First-principles data

Formula; Symmetry; System; Method; Remark; Result; measured
LaYSe2; P4/mmm; -; LDA; -; "density of states within about 0.4 eV of the Fermi energy 0.515 states/eV per atom; highest Γ-point phonon frequency of the simulation cell 217.4 1/cm; enthalpy of mixing ΔH_mix from the Fm3̄m end members LaSe and YSe 41.44 meV/atom"; -
(001) rutile HfO₂ surface; -; 6.4 Å film; GGA-PBEsol; -; ionisation energy 6.5 eV; -
YLuCl6; C2; -; PBE+D3(BJ); -; volume 29 A^3/atom; -
ordered Ga₀.₂Al₀.₈P; R3m; -; PBE+D3(BJ); doubtful: it includes the strain energy of another functional's geometry; heat of formation -0.5 eV/atom; -
ordered Mg₀.₈₇₅Zn₀.₁₂₅O; Cmmm; -; B3LYP; -; "calculated largest energy gap near the Fermi level 6.092 eV; calculated HOMO-LUMO energy gap ΔEHL 6.092 eV"; -
BiNaS₂; I4₁/amd; -; HSE06@PBE; -; calculated band-gap energy 1.2 eV; BiNaS2 (alloy, Fm-3m): band gap = 1.4 eV (nanostructure, optical absorption)
(100) NiBaS₂ surface; P4/nmm; 8.7 Å film; GGA-PBE; -; surface formation energy 0.6 J m⁻²; -
(112̄0) ordered Mg₀.₂₅Zn₀.₇₅O surface; P3m1; 6.5 Å film; r²SCAN; -; E_vac − E_CBM 3.9 eV; -